DFT results

At the HSEsol level, tetragonal EuSe2 (europium diselenide) (I4/mcm) shows a computed lowest direct bandgap of 1.42 eV.

According to r²SCAN+D3, orthorhombic BaHo2ZnO5 (barium holmium zinc oxide) (Pnma) has a volume of 13 Å³ per atom. When BaHo2ZnO5 (Pnma) is measured, the volume is 13.87 Å³/atom (diffraction).